Calculated properties

EAM (force field) run on AlAg [P-3m1], 2/2 SL (remark: doubtful: it relaxed to a cell whose proportions differ from the given one's by over 8%) finished: volume = 17.0 Å³/atom; vs lab value: AlAg (R-3m): volume = 17.18 Å³/atom (diffraction)
EAM (force field) run on Ti4Cu3Ni3 [Cmmm], 1/1 SL (remark: doubtful: it relaxed to a cell whose proportions differ from the given one's by over 8%) finished: volume = 13.9 Å³/atom
rMS-RPBEl run on Ti2RhAu3 [P4mm] finished: volume = 16.1 Å³/atom
hybrid DFT (HSE06) run on Li4SiGeTe6 [Pmm2], 2/2 SL finished: volume = 29.7 Å³/atom